Crystal	Space group	System	observed	Theory	Remark	Cell volume per atom [Å^3/atom]
Lu4ScTl5	P4/mmm	-	-	r2SCAN	-	24.9
La4Sn3	R-3	-	-	PET-OMAD-S (machine-learned potential)	doubtful: it relaxed to a cell whose proportions differ from the given one's by over 8%	30.9
Al1 O4 P1	P6422, hexagonal	+2% biaxial strain parallel to (0001)	unstrained Al1 O4 P1 (P3121): volume 12.89 Å³/atom (diffraction)	PBEsol	-	14.6
Mn2Ga2S5	P63/mmc	-	-	rev-vdW-DF2	not the ground state	19.2
Al2 Tl1 Zr1	P4/mmm, tetragonal	-	-	PBEsol	-	19.0
As5 B1 In5 N1	Cm, monoclinic	-	-	PBEsol	-	23.1
Al1 As4 B1 In2	Amm2, orthorhombic	-	-	PBEsol	-	22.8
Rb2NaMnH6	P-3m1	-	-	AM05	-	17.9
Mg3 S2 Se1 Te1 Zn1	C2, monoclinic	-	-	PET-OMat-S (machine-learned potential)	-	25.7
Ba1 Co4 O8 Sr1	P-3, trigonal	under uniaxial strain of -3% in the [0001] direction	-	MACE-MPA-0 (machine-learned potential)	-	14.6
CdMg4S2Se3	Imm2	-	-	HSE06	-	25.4
As1 Cl6 Cs1	R-3m, rhombohedral	-	-	PBEsol	-	30.2
Hf2WS2Se4	P3m1	-2.4% uniaxial strain along [1-100]	-	rev-vdW-DF2	-	22.7
O1 Zn1	P3m1, trigonal	under uniaxial strain of -1.2% in the [11-20] direction	unstrained O1 Zn1 (P63mc): volume 11.80 Å³/atom (diffraction)	PBEsol	-	11.8
Ti3RuCoCu	I4/mmm	+1.5% biaxial strain in the (001) plane	-	PBEsol	-	13.8
Ga4 S1 Se1 Te2	Pm, monoclinic	under uniaxial strain of -1% in the [010] direction	-	rev-vdW-DF2	-	27.1
Al3 Co1 Ti2	R-3m, rhombohedral	-	-	PBEsol	-	14.4
C4H12F4O2Se2Sn2	P-1, triclinic	pressure: 1 GPa	-	rVV10	-	11.3
Hf1 Pd1 Si1	Pnma, orthorhombic	+1.5% biaxial strain parallel to (001)	unstrained Hf1 Pd1 Si1 (Pnma): volume 16.05 Å³/atom (diffraction)	PBEsol	-	16.1
Cd2STe	R3m	R3m order with 38% unlike pairs	-	SevenNet-l3i5 (machine-learned potential)	-	31.1
Zn3HgSe4	Fmm2	Amm2 order	-	HSE06	-	24.6
Sc2S3	Fddd	at 0.5 GPa	-	r2SCAN+D3(BJ)	-	20.8
Cd1 Se2 Zn1	P3m1, trigonal	-3.6% biaxial strain parallel to (0001)	-	PBEsol+D3	-	23.9
Ba1 Mo2 O11 Se2	Cmc21, orthorhombic	+2.25% biaxial strain parallel to (010)	-	PBEsol	-	15.6
Al1 Cu1 Pt1 Ru1	F-43m, cubic	-	-	r2SCAN	doubtful	13.9
In4PAsSb2	P-4m2	-	-	r2SCAN	-	31.0
Ru8 Si1	I4/mmm, tetragonal	-	-	HSEsol	-	13.0
Sc2AlBN4	P-6m2	-	-	SevenNet-0 (machine-learned potential)	-	11.5
Mo8Cr	I4/mmm	-	-	PBEsol	-	14.9
As1 Sb2 Te2	C2/m, monoclinic	-	-	rev-vdW-DF2	-	29.9
Al1 Ge1 Mn6	P-6m2, hexagonal	-	-	HSE06	not the ground state	16.6
Ti6N6TeS2	P-31m	-	-	AM05	-	12.7